Simulation summary

crystal	symmetry	system	method	remark	result	experimental value
WZnAl2	I-4m2	-	SCAN+rVV10	doubtful: it includes the strain energy of another functional's geometry	heat of formation -0.14 eV per atom	-
CoSrSeO₆ (112̄0)	P312, No. 149	7.3 Å thick film	r2SCAN	-	specific surface energy 0.77 J/m²	-
CuS₂C₂O₆F₆	P1̄, No. 2	2D sheet, 1 layer thick	LDA	doubtful	electron work function 6.66 eV	-
triclinic CaSi₂O₅	-	Ga replacing Si (site 5 of 5), 1 out of 8	HSE06	-	calculated maximum gap around the Fermi energy 4.213 eV; calculated gap between the highest occupied and lowest unoccupied levels 1.863 eV; total spin moment ms of the cell 1 μB; largest atomic spin magnetic moment 0.611 μB	-
Hf3TiS5Se3	-	neutral Se vacancy (site 1 of 3) in a sheet, 36-atom cell	HISS	doubtful	calculated maximum gap around the Fermi energy 1.590 eV; calculated gap between the highest occupied and lowest unoccupied levels 1.590 eV; total spin moment ms of the cell 2 μB	-
ZnBeSe₂	-	(010)-oriented film, around 8 Å thick, {110} surface in the parent cubic setting, substitutional Te on the outermost Se sites	HSE12s	-	calculated bandgap 2.03 eV	-
InZnZr₄	C2/m, No. 12	-	PBEsol	-	volume 20.6 A^3/atom	-
AuMg₂	Pnma, No. 62	-	WC	-	D(E) averaged from about 0.4 eV below to about 0.4 eV above EF 0.326 states/eV per atom	-
Bi2TeO5	Aem2	Hf substituting for Bi (3-fold site), 1 in 8	r2SCAN+D3(BJ)	-	calculated maximum gap around the Fermi energy 2.409 eV; calculated gap between the highest occupied and lowest unoccupied levels 0.000 eV	undoped Bi2TeO5 (Aem2): band gap = 3.21 eV
stannite SnHgCu₂Se₄	I4̄2m, No. 121	Mo replacing Cu, 1 out of 8	r2SCAN	-	unit cell dimension a 5.875 angstrom; c lattice constant 11.71 angstrom; mean dopant–neighbour distance over the 4 closest atoms 2.425 angstrom; relative change in mean atomic volume 2.338 %	-
fluorite-type PtSn2	Fm-3m	(311) surface, 7.8 Å film	LDA	-	electron work function 4.59 eV	-
CuRu₆Ta₅ (001)	Immm, No. 71	6.6 Å thick film	PBEsol	-	D(E) averaged from about 0.2 eV below to about 0.2 eV above EF 0.911 states/eV per atom	-
Ag₇Rh	Fm3̄m, No. 225	Zn replacing Ag (next to 12 Ag), 14.3% Zn doping	LDA	-	D(E) averaged from about 0.4 eV below to about 0.4 eV above EF 0.429 states/eV per atom	-
β-trisilicon tetranitride	-	Au replacing Si, 1 out of 18	r2SCAN	doubtful: two programs disagree under PBEsol	total spin moment ms of the cell 1 μB; largest atomic spin magnetic moment 0.243 μB	-
NpNa₅O₆	C2/m, No. 12	K replacing Na (site 3 of 3), 1 out of 15	HSE06	-	calculated maximum gap around the Fermi energy 3.309 eV; calculated gap between the highest occupied and lowest unoccupied levels 3.309 eV	-
EuHgPb	P63mc	-	PBEsol+SOC	-	largest atomic spin magnetic moment 6.569 μB; maximum absolute local orbital moment 0.249 μB	-
CaCo3V4O12	Im-3	-	PBEsol	-	D(E) averaged from about 0.4 eV below to about 0.4 eV above EF 0.844 states/eV per atom; spin polarization near the Fermi level -25.76 %; largest atomic spin magnetic moment 1.256 μB	-
La3Y2LuO9	P3m1	neutral La vacancy (site 2 of 3), 30-atom cell	PBEsol	doubtful: the moment doesn't fit the electron count, so bands are partly filled on this k-mesh	total spin moment ms of the cell 2.886 μB; largest atomic spin magnetic moment 0.317 μB	-
Zn₃Pd₂Sc	P6/mmm, No. 191	-	PBEsol	-	D(E) averaged from about 0.4 eV below to about 0.4 eV above EF 0.550 states/eV per atom; shear modulus (VRH average) 48.72 GPa; Young's modulus E in the Hill approximation 129.8 GPa; elastic tensor component C11 182.2 GPa; elastic tensor component C12 95.78 GPa; elastic tensor component C13 89.87 GPa	-
silver(I) carbonate (Ag₂CO₃)	P6̄, No. 174	B replacing C (site 1 of 3), 1 out of 6	HSE06	-	calculated gap between the highest occupied and lowest unoccupied levels 0.184 eV; largest atomic spin magnetic moment 0.141 μB	-
Ta5Mo3	P4/mmm	(110) surface, 9.1 Å film	EAM (force field)	-	specific surface energy 2.09 J/m²	-
IrMo₂ReTa₄	Pmmm, No. 47	-	r2SCAN	-	D(E) averaged from about 0.4 eV below to about 0.4 eV above EF 0.424 states/eV per atom; shear modulus (VRH average) 126.2 GPa; Young's modulus E in the Hill approximation 327.4 GPa; Poisson's ratio (Voigt–Reuss–Hill average) 0.297; longitudinal sound speed in the polycrystalline material 5.161 km s⁻¹; transverse sound velocity vt of the polycrystalline aggregate 2.772 km s⁻¹	-
Bi₂Sr₃O (110)	Cmcm, No. 63	3.8 Å thick film	PBEsol	-	D(E) averaged from about 0.2 eV below to about 0.2 eV above EF 1.150 states/eV per atom	-
Pt5Cu7	P3m1	-	PBEsol	-	D(E) averaged from about 0.4 eV below to about 0.4 eV above EF 0.532 states/eV per atom; shear modulus (VRH average) 81.66 GPa; Young's modulus E in the Hill approximation 217.7 GPa; elastic tensor component C11 381.4 GPa; elastic tensor component C12 155.9 GPa; elastic tensor component C13 141.0 GPa	-